Formula	Space group	Case	Method	Remark	V/N [Å³/atom]	observed
ordered In₀.₅Ga₀.₅Sb	P3m1, #156	-	LDA	-	30.5	-
TaSi4C5	R3m	-	PET-OMat-S (machine-learned potential)	-	11.2	-
CdZn2SSe2	P3m1	at 1 GPa	PBEsol	-	22.8	-
SnGeO2	Cmc21	-	rev-vdW-DF2	-	16.5	-
FeNi₂	I4/mmm, #139	biaxially strained by +1.6% in the (001) plane	PBEsol	-	10.8	-
HfWCo	Fmmm, #69	biaxially strained by -1.5% in the (100) plane	PBEsol	-	14.9	-
ordered YIn₀.₅Ga₀.₅O₃	P6̄m2, #187	+1% axial strain in the [11̄00] direction	PBEsol	-	13.2	-
ordered Mg₀.₅Cd₀.₅GeO₂	P4mm, #99	-	LDA	-	13.8	-
Sn4Ge3	C2/m	-	PBE	-	25.4	-
ordered Sn₀.₅Ge₀.₅	P6₃mc, #186	-	r2SCAN	-	28.7	-
Pb₃SeTe₂	P3̄m1, #164	-	PET-OMat-S (machine-learned potential)	-	33.5	-
lithium aluminum disulfide	P3m1, #156	biaxially strained by +3% in the (0001) plane	PET-OMat-S (machine-learned potential)	-	21.0	-
AuCr₂GaO₄	C2/m, #12	biaxially strained by +2% in the (001) plane	SevenNet-0 (machine-learned potential)	not the ground state	12.3	-
monoclinic zirconium dioxide	-	-	PBE	-	12.1	volume 11.88 Å³/atom (diffraction)
In₃Cu₅O₄	C2/m, #12	under 20 GPa	PBE	-	12.4	-
HfZrAs₃Se	P4mm, #99	biaxially strained by +1% in the (110) plane	LDA	-	18.6	-
Ge₃C	P3̄m1, #164	-	AM05	-	17.4	-
Ga₅AlAs₆	P3m1, #156	biaxially strained by +1.2% in the (0001) plane	PBEsol	-	23.1	-
ordered GaSb₀.₂₅As₀.₅P₀.₂₅	P4̄2m, #111	-	PBEsol	-	23.4	-
WMo3Te8	Pmm2	+2% uniaxial strain along [100]	rev-vdW-DF2	-	25.7	-
Ta4C3Si	P63/mmc	-	PET-MAD-S 1.6 (machine-learned potential)	-	12.3	-
Mn2PtNi5	Cmmm	+2% uniaxial strain along [100]	PET-OMat-S (machine-learned potential)	-	12.0	-
V₂W₃C₂N₃	Pm, #6	-	CHGNet 0.3.0 (machine-learned potential)	-	9.8	-
iron	Im3̄m, #229	-	MACE-MPA-0 (machine-learned potential)	-	11.9	volume 11.78 Å³/atom (298 K, diffraction)